Computed values

| crystal | symmetry | observed | functional | volume [Å³ per atom] |
|---|---|---|---|---|
| RbPbAsO4 | P21/m | - | r2SCAN+rVV10 | 18 |
| ThCrN2 | P4/nmm, No. 129 | - | r2SCAN meta-GGA | 13 |
| AuCa | Cmcm, No. 63 | - | r2SCAN+rVV10 | 25 |
| Ca4Al2Si2O11 | C2 | - | r2SCAN meta-GGA | 11 |
| Zr3Te4S2 | C2/m, No. 12 | - | rev-vdW-DF2 | 28 |
| SnS2O6F2 | P2_1/c, No. 14 | volume = 14.92 Å³/atom (diffraction) | PBE0 | 16 |
| CaSrSi | Pnma, No. 62 | volume = 30.63 Å³/atom (diffraction) | r2SCAN meta-GGA | 30 |
| ordered YTe0.5S0.5 | R3m, No. 160 | - | r2SCAN+rVV10 | 25 |
| CsBa2Bi2O7 | I4mm | - | r2SCAN meta-GGA | 18 |
| Ba3Al3N5 | C2/c | - | r2SCAN meta-GGA | 17 |
| BiHgAs | P3m1, No. 156 | - | r2SCAN+rVV10 | 27 |
| Ti2Pd3Pt3 | P63/mmc | - | r2SCAN meta-GGA | 15 |
| ZnMg2As2 | P3m1, No. 156 | - | HSE06 hybrid DFT | 20 |
| RhMnSm2O6 | P2_1/c, No. 14 | - | r2SCAN meta-GGA | 12 |
| ordered Zr0.5Ti0.5S3 | Pm, No. 6 | - | r2SCAN+rVV10 | 20 |
| PrLuO3 | Pnma | - | r2SCAN+rVV10 | 14 |